Calculated properties

| crystal | symmetry | system | experimental value | functional | remark | result |
|---|---|---|---|---|---|---|
| YVO4 | I41/amd | - | - | r2SCAN | - | elongation of the equilibrium crystal habit 1.72; flatness of the Wulff polyhedron 1; Wulff area ratio A_{hkl}/A_total for the dominant form 65 %; average surface energy of the equilibrium crystal shape 0.79 J/m^2; E_f of a 5 nm nanoparticle -3.201 eV per atom; sphericity of the equilibrium crystal shape 0.84 |
| Al17O21N3 | P1 | - | - | HSE06 | - | cell volume per atom 9.1 A^3/atom |
| NbLi7O6 | R3 | - | - | a fit to the RPA's screening (on r²SCAN's bands) | - | inverse screening length μ 1.36 Å⁻¹ |
| MnMg16Sr7P16 | Cm | - | - | r²SCANh | the magnetic order is undecided | maximum atomic magnetic moment μ_max 4.51 μB; saturation magnetisation μ_0M_s 0.00 T; lowest energy among non-FM spin configurations, referenced to FM 0.0 meV per magnetic atom |
| Tb2TeS2 | Immm | - | - | r²SCAN+rVV10 | - | cell volume per atom 30.1 A^3/atom |
| Pb3Th | Pm-3m | (111) facet | - | r2SCAN | on (111), with the saddle 0.18 eV below the gas | r2SCAN activation energy for H2O dissociation from the gas phase 0.00 eV |
| Zn7Nb6 | R-3m | (0001) facet | - | RPBE | - | adsorption energy of intact CO (RPBE) -2.06 eV |
| Zr5Ga2C3 | R-3m | interstitial O | - | r2SCAN | - | V(host + one O atom) − V(host) 7.1 Å³; ΔM_tot of the cell on adding one O atom 0.00 μB |
| zinc-blende InSb | F-43m | - | formation enthalpy -30.5 kJ/mol (zincblende, 300 K) | r²SCAN+rVV10 | - | ΔEf -0.20 eV per atom |
| TiO2(B) | C2/m | - | TiO2 (phase not stated): Young's modulus 280 GPa (typical, dense ceramic); TiO2 (tetragonal): shear modulus 113 GPa (293 K, polycrystal average from single-crystal data) | r2SCAN | - | shear modulus μ 67 GPa; Young's modulus E 182 GPa |
| Mn3TeO6 (trimanganese tellurate) | R-3 | (0001) facet | - | r²SCAN+U | - | E_surf 0.89 J/m^2 |
| InTa2Ti2 | R-3m | - | - | r2SCAN | - | density ρ 10.45 g/cm3; decomposition energy ΔEd (compound minus competing phases) 134 meV/atom; cohesion energy 5.55 eV per atom; density of states at the Fermi level 1.24 per eV per atom |
| Rb2WF6 | I4/mmm | - | - | r²SCAN+U | - | ΔEf -2.94 eV per atom |
| ZrMgN2 | I4_1/amd | - | - | the study of doping limits (r²SCAN+rVV10, against HSE06's band edges) | - | n-type doping limit below the CBM -0.57 eV; p-type Fermi level limit above Ev 1.18 eV; max(n-type doping limit below CBM, p-type doping limit above VBM) 1.18 eV |
| W2TbCsO8 | C2/c | - | - | HSE06 | 4f levels left out | calculated smallest direct gap 4.97 eV; calculated band-gap energy (incl. SOC) 4.92 eV |
| rhombohedral dibismuth tritelluride | - | - | volume 33.87 Å³/atom (diffraction) | r²SCAN+rVV10 | - | cell volume per atom 35.0 A^3/atom |
| Cd2HgCa | Cmcm | - | - | r2SCAN | - | net magnetization 0.00 μ_B/atom |
| Al4ZnCu15 | P4/mmm | - | - | r2SCAN | - | ΔEf -0.17 eV per atom |
| Ni2LiO4 | Imma | (011) facet | - | r²SCAN+U+rVV10 | - | E_surf 1.58 J/m^2 |
| LaWBO6 | P21 | - | - | r²SCAN+U | - | net magnetization 0.00 μ_B/atom |
| Pr2Ir3Al | P63/mmc | - | - | r2SCAN | - | density ρ 12.96 g/cm3; decomposition energy ΔEd (compound minus competing phases) -4 meV/atom; density of states at the Fermi level 0.40 per eV per atom |
| double perovskite MgLa2GeO6 | - | - | - | a hybrid's calculation of manganese's light (HSE06 ΔSCF on r²SCAN+U's structure, scaled to measurement) | - | emission energy Eem of Mn²⁺ 1.586 eV |
| ZrCa6O8 | Fm-3m | (100) facet | - | r2SCAN | with the H2O split | adsorption energy of H2O at a cation site -1.04 eV; relative energy of adsorption ΔEad(H2O) − ΔEad(NH3) at a surface metal or metalloid ion -0.41 eV |
| Ni3Ca5 | I4/mcm | - | - | r2SCAN | - | ΔEf 0.00 eV per atom |
| B-type scandium sesquioxide | C2/m | - | density 4.163 g/cm³ (monoclinic); Sc2O3 (Ia-3): cohesive energy 7.07 eV per atom (heats of formation) | r2SCAN | - | density ρ 4.14 g/cm3; decomposition energy ΔEd (compound minus competing phases) 66 meV/atom; cohesion energy 7.11 eV per atom |
| Zn2Ag9Sr | I4_1/amd | - | - | r2SCAN | - | cell volume per atom 19.0 A^3/atom |
| CdIn4Sb4Se | R3m | (11-20) surface | - | r²SCAN+rVV10 | - | electron affinity χ from a semilocal functional 4.45 eV; depth of the valence band maximum below the vacuum level in semilocal DFT 4.64 eV |
| LuYO4 | Cm | - | - | an estimate of Ce³⁺'s light (PBEsol ΔSCF and a learned potential's force constants) | - | estimated Ce³⁺ Stokes shift 0.39 eV; estimated FWHM of each of the two Ce³⁺ emission bands at 300 K 291 meV |
| Pd5Ge2 | C2/c | neutral missing Pd atom | - | r2SCAN | - | vacancy formation energy of the least electronegative element 0.95 eV; vacancy-induced change in total magnetic moment 0.00 μB |
| In2Cu2Te3S | C2 | Zn interstitial | - | the study of a defect (r²SCAN+rVV10, against HSE06's band edges) | - | defect formation energy at mid-gap under the most favorable growth conditions 2.35 eV; interstitial formation energy at mid-gap (elemental reference) 1.46 eV |
| α-PbO2-type germanium(IV) oxide | - | - | - | r²SCAN, without spin-orbit coupling, at 300 K | - | electron density-of-states effective mass 0.25 m_0; hole density-of-states effective mass 4.84 m_0 |
| BaPtGa | P213 | neutral Ba vacancy, Ba-rich | - | r2SCAN | - | E_form 3.01 eV |